rock-salt InP (space group Fm-3m), -0.5% biaxial strain in the (001) plane by HSE06 hybrid DFT -> mean atomic volume 20 Å3/atom [expt.: unstrained InP (F-43m): volume 25.27 Å³/atom (diffraction)]
C<sub>4</sub>H<sub>5</sub>N<sub>2</sub>O<sub>3</sub>P (space group No. 14), at 1 GPa by r2SCAN meta-GGA -> calculated lowest direct bandgap 2.659 eV
barium titanium selenide (BaTiSe<sub>3</sub>) (space group No. 221) by MACE-MPA-0 (machine-learned potential) -> ΔE<sub>f</sub> -1.4 eV per atom
Ge5Sn (space group Cmmm) by MACE-MPA-0 (machine-learned potential) (remark: doubtful: it relaxed to a cell whose proportions differ from the given one's by over 8%) -> ΔE<sub>f</sub> 0.3 eV per atom